{"compound": "ordered In0.25Ga0.25Al0.5Sb0.5As0.5", "space_group": "Cm, No. 8", "method": "PBEsol", "atomic volume [Å^3/atom]": 27.0}
{"compound": "CsF6LiPd", "space_group": "P312, No. 149", "method": "PET-OMAD-S (machine-learned potential)", "atomic volume [Å^3/atom]": 17.4}
{"compound": "CsAu2Cl2I", "space_group": "P21/m", "method": "r²SCAN", "atomic volume [Å^3/atom]": 31.9}
{"compound": "AlGaMg3O6", "space_group": "R3m, No. 160", "method": "PBEsol", "atomic volume [Å^3/atom]": 10.9}
{"compound": "YScGaN3", "space_group": "P3m1", "system": "+0.5% uniaxial strain along [1-100]", "method": "PBEsol", "atomic volume [Å^3/atom]": 11.6}
{"compound": "Hg6SeTe5", "space_group": "P3m1, No. 156", "method": "Stillinger-Weber (force field)", "atomic volume [Å^3/atom]": 32.7}
{"compound": "delafossite ScCuO2", "space_group": "R-3m", "method": "LDA", "atomic volume [Å^3/atom]": 12.1, "measured": "volume 12.75 Å³/atom (diffraction)"}
{"compound": "wurtzite SZn", "space_group": "P63mc, No. 186", "system": "+1% biaxial strain in the (10-10) plane", "method": "r²SCAN", "atomic volume [Å^3/atom]": 19.8, "measured": "unstrained SZn (P63mc): volume 19.81 Å³/atom (diffraction)"}
{"compound": "Na2O6SnTe", "space_group": "R-3, No. 148", "method": "MACE-MPA-0 (machine-learned potential)", "atomic volume [Å^3/atom]": 12.1, "measured": "Na2O6SnTe (P21/c): volume 11.35 Å³/atom (diffraction)"}
{"compound": "BiTaO4", "space_group": "I41/a", "method": "r2SCAN+rVV10", "atomic volume [Å^3/atom]": 13.2, "measured": "BiTaO4 (Pnna): volume 13.72 Å³/atom (diffraction)"}
{"compound": "AuNiPb2", "space_group": "P-3m1, No. 164", "system": "-2.4% biaxial strain in the (10-10) plane", "method": "r²SCAN", "atomic volume [Å^3/atom]": 21.5}
{"compound": "AlO", "space_group": "Immm", "method": "PBEsol", "atomic volume [Å^3/atom]": 12.5}
{"compound": "Br2Cl4Cs2Ru", "space_group": "I4/mmm, No. 139", "method": "vdW-DF2", "atomic volume [Å^3/atom]": 32.7}
{"compound": "FeGeK2Te4", "space_group": "I-42m, No. 121", "system": "+1% uniaxial strain along [001]", "method": "M06-SX", "remark": "doubtful: the cell isn't fully relaxed", "atomic volume [Å^3/atom]": 32.9}
{"compound": "C2CuGaZr4", "space_group": "P-6m2, No. 187", "method": "PBEsol", "atomic volume [Å^3/atom]": 16.0}
{"compound": "CdK2STe2Zn", "space_group": "Cm, No. 8", "method": "r²SCAN", "atomic volume [Å^3/atom]": 31.7}
{"compound": "Ni2PdRuSi2", "space_group": "P4mm, No. 99", "method": "SCAN", "atomic volume [Å^3/atom]": 12.0}
{"compound": "BaMgRb2Sb2", "space_group": "P-4m2, No. 115", "method": "revTPSS", "atomic volume [Å^3/atom]": 42.3}
{"compound": "Co2Ge2Si", "space_group": "P-3m1, No. 164", "method": "HSE06", "atomic volume [Å^3/atom]": 12.6}
{"compound": "TiAs2O6F2", "space_group": "P-3m1", "method": "HSE06+D3", "atomic volume [Å^3/atom]": 14.2}
{"compound": "BBrO3Pb2", "space_group": "P321, No. 150", "method": "SevenNet-0 (machine-learned potential)", "atomic volume [Å^3/atom]": 21.6}
{"compound": "rock-salt GaTe", "system": "-2% uniaxial strain along [111]", "method": "LDA", "atomic volume [Å^3/atom]": 24.1, "measured": "unstrained GaTe (C2/m): volume 29.94 Å³/atom (diffraction)"}
{"compound": "AlCa3O", "space_group": "Pm-3m, No. 221", "system": "-0.5% uniaxial strain along [110]", "method": "HSE06", "remark": "doubtful: the k-mesh, or the interpolation on it, may be too coarse", "atomic volume [Å^3/atom]": 22.6}
{"compound": "BaAuSn", "space_group": "P63/mmc", "system": "-0.75% biaxial strain in the (11-20) plane", "method": "HSE06", "atomic volume [Å^3/atom]": 32.4}